Computed values

Formula & Symmetry & Functional & Remark & Result & measured \\
\hline
Pb$_{2}$Zn$_{2}$S$_{3}$Se & R3m, #160 & PBEsol & - & mean electron effective mass 0.68 electron masses & - \\
PtSb$_{2}$ & Fm$\bar{3}$m, #225 & HSE06 & without LO-TO splitting & highest zone-center phonon frequency 132 cm⁻¹ & PtSb2 (Pa-3): highest zone-centre phonon = 202 cm⁻¹ (single crystal, 295 K, far-infrared reflectivity) \\
NbSe & P$\bar{6}$m2, #187 & MS2 & - & volume 17.5 Å³ per atom & - \\
V$_{2}$WRh & P4/mmm, #123 & r2SCAN & - & density of states within about 0.2 eV of the Fermi level 1.062 states/eV per atom; Drude plasma energy (mean over directions) 4.244 eV; Drude plasma energy (in the basal plane) 4.407 eV; Drude plasma energy (along c) 3.899 eV; resistivity times mean free path, ρλ (mean over directions) 8.506 10⁻¹⁶ Ω m²; resistivity times mean free path, ρλ (in the basal plane) 7.880 10⁻¹⁶ Ω m² & - \\